wurtzite zinc monoselenide, -3% biaxial strain parallel to (0001) | DFT (PBE) | lattice constant a 3.927 Å | lattice constant c 6.772 Å | density 5.301 g/cm³ | mean distance to the nearest neighbour 2.443 Å | shortest distance from Zn to its first shell of neighbours 2.443 Å | longest distance from Zn to its first shell of neighbours 2.476 Å [experiment: unstrained ZnSe (wurtzite, P63mc): a = 3.98, c = 6.53 Å, density = 5.266 g/cm³]
MgIn3 [Pm-3m] | r2SCAN meta-GGA | formation energy -0.1 eV/atom
stishovite (silicon(IV) oxide) [P42/mnm], pressurized to 3 GPa | DFT (PBEsol) | volume 8 Å³/atom [experiment: SiO2 (P42/mnm) at ambient pressure: volume = 7.77 Å³/atom (300 K, diffraction)]
GaAlSbBi [P3m1], +1.5% biaxial strain parallel to (0001) | PW91 (remark: without LO-TO splitting) | highest zone-center phonon 296 cm-1
HgAlO2 [R-3m], pressurized to 8 GPa | DFT (PBEsol) | lattice constant a 2.841 Å | lattice constant c 18.84 Å | density 9.819 g/cm³ | mean distance to the nearest neighbour 2.108 Å | shortest distance from Al to its first shell of neighbours 1.903 Å | longest distance from Al to its first shell of neighbours 1.903 Å
GeZrCSn [R3m] | rVV10 | volume 22 Å³/atom
Pb3SSe2 [P-3m1] | DFT (PBEsol) | volume 27 Å³/atom
Ga7BP8 [Pm], on the lattice of Ga7BAs8 | r2SCAN meta-GGA | mean distance to the nearest neighbour 2.324 Å | mean distance from the P site to its first shell of neighbours 2.363 Å
AlCu [P-6m2], in the CoCu lattice | DFT-LDA | density of states within about 0.2 eV of the Fermi level 0.214 states/eV per atom | mean Fermi velocity 9.308 10⁵ m/s
Pb2TiVO6 [P4/mmm] | DFT (PBE) | density of states within about 0.2 eV of the Fermi level 0.215 states/eV per atom | spin polarisation near the Fermi level 88.58 % | largest spin moment on one atom 0.924 μB
WPtS4 [C2/m], pressurized to 3 GPa | PBE+D3(BJ) | volume 18 Å³/atom
PbAl2SnO6 [P-3m1] | DFT-LDA | volume 12 Å³/atom
Ti2PtNiSi2 [Pmn21] | DFT (PBEsol) | density of states within about 0.4 eV of the Fermi level 0.472 states/eV per atom
HfPt7Si8 [Pm] | r2SCAN meta-GGA | volume 16 Å³/atom
Li2V3InO8 [C2/m] | r2SCAN meta-GGA | largest spin moment on one atom 1.670 μB
tungsten(VI) sulfide (WS3) [Pm-3m] | PET-OMat-S (machine-learned potential) | energy relative to the P6/mmm structure 43.75 meV/atom
t-zirconium(IV) oxide, uniaxially strained by +1% along [110] | rigid-ion Morse (force field) (remark: doubtful) | volume 11 Å³/atom [experiment: unstrained ZrO2 (P42/nmc): volume = 11.13 Å³/atom (diffraction)]
ZnHgS2 [P-4m2], uniaxially strained by +1.5% along [100] | SevenNet-0 (machine-learned potential) | volume 24 Å³/atom
SbAlP2 [Cm] | mBJ | computed band gap 0.0 eV
PdTe2 [P-3m1] | DFT (PBE) | density of states within about 0.2 eV of the Fermi level 0.510 states/eV per atom
Be2Zn2S3Se [P3m1] | PBE+D3 | hole mass (harmonic mean over directions) 0.414 m_e
MoSeTe [R3m] | r²SCAN+rVV10 | bulk modulus 45 GPa
W2S3Se, two-dimensional (2D) nanosheet | HSEsol | computed band gap 2.4 eV
MgZnGe2O6 [C2/c] | SevenNet-l3i5 (machine-learned potential) | lowest optical phonon at the zone centre (negative if imaginary) 86.04 cm⁻¹
WSeTe, two-dimensional (2D) nanosheet | HSE06 hybrid DFT (remark: doubtful) | electron affinity 3.0 eV
pyrochlore cadmium pyrotantalate | WC | computed band gap 2.0 eV [experiment: band gap = 3.35 eV]
GeSiO4 [Cmmm], uniaxial ε_[100] = +1.6%, ε⊥ = 0 | revPBE+D3(BJ) | hole mass (harmonic mean over directions) 1.333 m_e | energy relative to the unstrained cell 3.576 meV/atom | uniaxial stress, positive in tension 8.283 GPa
Ga4As3Bi [Pmm2] | CHGNet 0.3.0 (machine-learned potential) | lowest optical phonon at the zone centre (negative if imaginary) 31.03 cm⁻¹
MgCNi3 [Pm-3m], -1.6% uniaxial strain along [001] | DFT (PBE) | density of states within about 0.2 eV of the Fermi level 0.873 states/eV per atom | energy relative to the unstrained cell 2.411 meV/atom | uniaxial stress, positive in tension -4.481 GPa
In2Au2O3S3 [C2], -2% biaxial strain parallel to (100) | PW91 | computed smallest direct gap 1.100 eV
tetragonal lead(II) titanate [P4mm], +1% biaxial strain parallel to (110) | DFT (PBEsol) | lowest optical phonon at the zone centre (negative if imaginary) 87.18 cm⁻¹ | mean electronic relative permittivity 7.067 | long-wavelength refractive index (mean over directions) 2.658 [experiment: unstrained PbTiO3 (P4mm): electronic permittivity = 6.25; unstrained PbTiO3 (tetragonal, P4mm): refractive index = 2.75 (at 589 nm)]
BaSrHgAs2 [P3m1], uniaxial ε_[1-100] = +4.5%, ε⊥ = 0 | DFT (PBEsol) | energy relative to the unstrained cell 11.91 meV/atom | uniaxial stress, positive in tension 2.755 GPa